Computed values

HSE06 hybrid DFT predicts that Ag₂O₄SiZn (I4̄) has a HSE06 Fermi surface complexity factor for electrons of 1, a smallest principal electron effective mass (HSE06) of 0.35 m0, an effective mass m* of electrons along the axis of largest mass from the HSE06 hybrid functional of 0.39 m0, an assured HSE06 conduction-band complexity factor of 1, an assured DOS mass md* for electrons from HSE06 of 0.36 m0 and a minimum vertical separation between the two lowest conduction bands near the CBM (HSE06, up to 5 eV) of 4.90 eV.
r2SCAN meta-GGA predicts that GeMn₂Pt₅ (Pbam) has a mean formation energy of a set of vacancies of 0.88 eV.
r2SCAN meta-GGA gives the (111) surface of Hf3Zn3C (Fd-3m) a DFT-r2SCAN adsorption energy of atomic hydrogen of -1.52 eV.
r2SCAN meta-GGA gives Ta8Fe (I4/mmm) a formation energy per atom of 0.02 eV/atom.
r2SCAN meta-GGA gives Ir₂SiSn₂ (P6₃/mmc) a magnetization M of 0.00 Bohr magnetons per atom.
r2SCAN meta-GGA gives Ru₄ScTaTi₂ (P4/mmm) a shear modulus G of 112 GPa and a Young's modulus of 286 GPa.
r2SCAN meta-GGA predicts that Cu₄Te₄Zr(105) (I4̄2m) has a specific surface energy of 0.48 J/m².
In the lab, ZnV2O6 (C2) shows a volume of 11.07 Å³/atom (diffraction). r²SCAN+U predicts that ZnV2O6 (C2/c) has an atomic volume of 13.4 Å^3/atom.
r2SCAN meta-GGA gives Co₃Mg₂Si (P6₃/mmc) a magnetization M of 0.02 Bohr magnetons per atom.
In the lab, LaOPZn (P4/nmm) shows a band gap of 1.5 eV (approximate). HSE06 hybrid DFT gives LaOPZn (P4/nmm) a calculated electronic band gap of 1.41 eV.
r2SCAN meta-GGA gives CoIr₃(110) (I4/mmm) a work function φ of 4.83 eV.
r2SCAN meta-GGA predicts that LiO₂Sm (P2₁/c) has a compression modulus of 121 GPa.